Computed values

| Compound | Space group | Case | Theory | Remark | Highest-frequency Γ mode without LO–TO splitting [cm⁻¹] | experimental value |
|---|---|---|---|---|---|---|
| InAlGa2Se6 | Cm | - | MACE-MPA-0+D3(BJ) (machine-learned potential) | without LO-TO splitting | 274 | - |
| Rb2PdS2 | Immm | on the lattice of K2PdS2 | r2SCAN+D3(BJ) | without LO-TO splitting | 346 | - |
| ScSbO₄ | P2/c, No. 13 | - | DFT-PBEsol | without LO-TO splitting | 736 | - |
| NaTbO₂ | I4₁/amd, No. 141 | +0.5% biaxial strain in the (001) plane | DFT-PBEsol | without LO-TO splitting | 394 | - |
| CuInSSe | I2₁2₁2₁, No. 24 | -1.5% uniaxial strain along [001] | CHGNet 0.3.0 (machine-learned potential) | without LO-TO splitting | 227 | - |
| RuCu₂Al₃ | P3̄m1, No. 164 | - | DFT-PBEsol | without LO-TO splitting | 331 | - |
| CdZn₂SSe₂ | Cm, No. 8 | +2% uniaxial strain along [100] | DFT-PBEsol | without LO-TO splitting | 292 | - |
| Y₂CuGa | P4/mmm, No. 123 | - | DFT-PBEsol | without LO-TO splitting | 161 | - |
| Ti2W5 | R-3m | - | DFT-HSE06 | without LO-TO splitting | 283 | - |
| scandium monosulfide (ScS) | P6₃/mmc, No. 194 | - | DFT-PBEsol | without LO-TO splitting | 314 | - |
| cadmium sulfide (CdS) | P6₃mc, No. 186 | - | MACE-MPA-0 (machine-learned potential) | without LO-TO splitting | 275 | CdS (F-43m): highest zone-centre phonon = 246 cm⁻¹ (film, 4.1 nm, 100 K, in situ resonant Raman) |
| CuSi | Immm, No. 71 | at 2.5 GPa | DFT-r2SCAN | without LO-TO splitting | 434 | - |
| Zr₂Ni₂Sn | Cmmm, No. 65 | - | DFT-PBEsol | without LO-TO splitting | 258 | - |
| AuNiP | P4/nmm, No. 129 | - | DFT-PBEsol | without LO-TO splitting | 344 | - |
| cobalt distannide (CoSn₂) | I4/mcm, No. 140 | -1.2% uniaxial strain along [100] | DFT-HSE06 | without LO-TO splitting | 237 | - |
| AgZn₂GaSe₄ | I4̄2m, No. 121 | +1.2% uniaxial strain along [110] | PET-OMat-S+D3(BJ) (machine-learned potential) | without LO-TO splitting | 247 | - |
| Ca₃Zn₂P₄ | C2/m, No. 12 | - | DFT-PBEsol | without LO-TO splitting | 418 | - |
| MgPtPd₂ | P4/mmm, No. 123 | +1% biaxial strain in the (001) plane | optPBE-vdW | without LO-TO splitting | 248 | - |
| ZnS | P3m1 | - | DFT-r2SCAN | without LO-TO splitting | 342 | ZnS (F-43m): highest zone-centre phonon = 277 cm⁻¹ (Raman scattering at room temperature) |
| KLaSe₂ | R3̄m, No. 166 | - | DFT-PBEsol | without LO-TO splitting | 168 | - |
| GaBP2 | P3m1 | - | DFT-r2SCAN | without LO-TO splitting | 714 | - |
| La2PtAg | P4/mmm | - | DFT-PBEsol | without LO-TO splitting | 121 | - |
| Ta2PtAl3 | P3m1 | - | DFT-HSE06 | without LO-TO splitting | 356 | - |
| NaAuCdSiS₂Se₂ | P1, No. 1 | on the lattice of NaAgCdSiS2Se2 | DFT-PBEsol | without LO-TO splitting | 518 | - |
| MnFeB₂ | Amm2, No. 38 | +4.5% biaxial strain in the (001) plane | DFT-PBEsol | without LO-TO splitting | 678 | - |
| TaPd | P4/nmm, No. 129 | - | DFT-r2SCAN | without LO-TO splitting | 196 | - |
| Hf₂Zr₃Ga | P4/mmm, No. 123 | - | DFT-PBEsol | without LO-TO splitting | 200 | - |
| layered lithium niobite | - | -3% uniaxial strain along [11-20] | DFT-PBEsol | without LO-TO splitting | 719 | - |
| Au₂Ga₂S₃Se | C2, No. 5 | - | HISS | without LO-TO splitting | 369 | - |
| NbRuIrCo | Pmmm, No. 47 | at 4.5 GPa | DFT-PBEsol | without LO-TO splitting | 221 | - |
| rock-salt vanadium carbide | - | +1.12% shear strain between [110] and [001] | GFN1-xTB (tight binding) | without LO-TO splitting | 431 | - |
| Ti6HfNb2In3 | Cmmm | +2.4% biaxial strain in the (001) plane | DFT-r2SCAN | without LO-TO splitting | 242 | - |